Simulation summary

B4N3P [Cm], (001) plane strained biaxially by +1.5%, remaining dimensions unchanged / DFT-PBEsol / m_e*: 0.44 mₑ
willemite-II Si3N4 / DFT-PBEsol / heat of formation: -1.14 eV per atom [lab value: Si3N4 (P63): formation enthalpy -1.226 eV/atom (powder, 298.15 K, fluorine combustion calorimetry)]